1. AsAlB$_2$N$_4$ (space group P3m1): PBE+D3(BJ) ρ 3.800 g/cm³, nearest-neighbor distance averaged over all atoms 1.708 angstrom, cell parameter a 2.714 angstrom, c-axis lattice parameter 24.60 angstrom, avg. 1NN shell distance (As site) 2.092 angstrom
2. ordered KBr$_{0.5}$Cl$_{0.5}$ (space group P4/mmm): PBEsol theoretical direct gap E$_g$,dir 4.348 eV
3. Cd$_5$HgTe$_6$ (space group C2/m), at 3 GPa: PBE first-shell Te bond distance (max.) 3.060 angstrom, dilatation ΔV/V -8.508 %
4. SrCl2 (space group Pnnm): PBEsol+D3(BJ) theoretical bandgap 5.25 eV [measured: SrCl2 (Fm-3m): band gap 7.5 eV (Cl K and L2)]
5. Ba$_3$SrNb$_2$O$_9$ (space group P$\bar{3}$m1), +2% uniaxial strain along [0001]: HSE06@PBE theoretical bandgap 4.93 eV
6. HgZn2S2Se (space group Imm2): PBEsol volume per atom 22.1 Å3/atom
7. FeCoB$_2$ (space group P2$_1$/m): PBE electronic density of states near the Fermi level (within about 0.2 eV) 0.649 states/eV per atom, spin polarization ratio near the Fermi energy -67.03 %, maximum local spin moment 1.097 μB
8. GeBiSbTe4 (space group R-3m): PBEsol theoretical bandgap 0.47 eV [measured: band gap 0.2 eV (trigonal)]
9. ordered Cd$_{0.5}$Hg$_{0.5}$S$_{0.5}$Te$_{0.5}$ (space group P3m1): PET-OMat-S (machine-learned potential) arithmetic mean of the Voigt and Reuss shear moduli 8.95 GPa, VRH Young's modulus 24.94 GPa, elastic stiffness constant C$_{11}$ 52.95 GPa, elastic stiffness constant C$_{12}$ 33.65 GPa, elastic stiffness constant C$_{13}$ 27.29 GPa, elastic stiffness constant C$_{33}$ 71.60 GPa
10. CsGeBrI$_2$ (space group Cm): PBEsol (remark: doubtful) average high-frequency dielectric constant 5.570, mean long-wavelength refractive index 2.360
11. HfZrVNb2N5 (space group Imm2): r2SCAN electronic density of states near the Fermi level (within about 0.2 eV) 0.520 states/eV per atom, maximum local spin moment 0.000 μB
12. LaAl$_3$C$_3$ (space group P6$_3$/mmc), -1.2% biaxial strain in the (0001) plane: PBEsol volume per atom 13.1 Å3/atom
13. NaLaTi$_2$S$_6$ (space group P4/mmm): MACE-MPA-0 (machine-learned potential) E$_{form}$ -1.37 eV per atom
14. TaMo5 (space group P2/m), -1.5% uniaxial strain along [010]: SevenNet-l3i5 (machine-learned potential) strain energy 1.645 meV per atom, uniaxial tensile stress (negative in compression) -2.147 GPa
15. NbW (space group Cmmm), -1.5% uniaxial strain along [010]: PBEsol electronic density of states near the Fermi level (within about 0.2 eV) 0.601 states/eV per atom, mean carrier speed at the Fermi energy 7.755 10⁵ m/s, strain energy 2.658 meV per atom, uniaxial tensile stress (negative in compression) -3.299 GPa
16. CeAl4 (space group I4/mmm): r2SCAN+rVV10 (remark: doubtful) electronic density of states near the Fermi level (within about 0.2 eV) 0.725 states/eV per atom, spin polarization ratio near the Fermi energy 32.36 %
17. ordered Cd$_{0.5}$Hg$_{0.5}$Se (space group P4/mmm), started as P4/mmm: PBEsol volume per atom 22.6 Å3/atom
18. TiSnS$_4$ (space group P3m1): PBE+D3(BJ) E$_{form}$ -0.93 eV per atom
19. α-Ga2O3 (space group R-3c): r2SCAN+D3(BJ) effective mass of electrons 0.25 m₀ [measured: Ga2O3 (alpha (corundum, rhombohedral), R-3c): electron mass 0.316 m_e (film, along c, infrared ellipsometry)]
20. zinc(II) oxide (space group F$\bar{4}$3m): LDA incompressibility 163 GPa [measured: ZnO (zincite, P63mc): bulk modulus 138.9 GPa (polycrystal, 298 K, isothermal, 99% dense, ultrasonic interferometry)]
21. Cs$_2$TeCl$_3$Br$_3$ (space group R3m): PBEsol ρ 4.051 g/cm³, nearest-neighbor distance averaged over all atoms 2.865 angstrom, cell parameter a 7.559 angstrom, c-axis lattice parameter 18.38 angstrom, mean bond length between the Cs site and its 12 nearest neighbours 3.771 angstrom
22. Hf$_3$GeO$_8$ (space group P$\bar{4}$m2): PBEsol volume per atom 10.7 Å3/atom
23. Sr$_2$TiMnO$_6$ (space group Fm$\bar{3}$m): LDA (remark: not the ground state) cell parameter a 7.592 angstrom, ρ 5.678 g/cm³, nearest-neighbor distance averaged over all atoms 2.037 angstrom
24. Ta3Zr2N5 (space group R-3m): PBE volume per atom 11.3 Å3/atom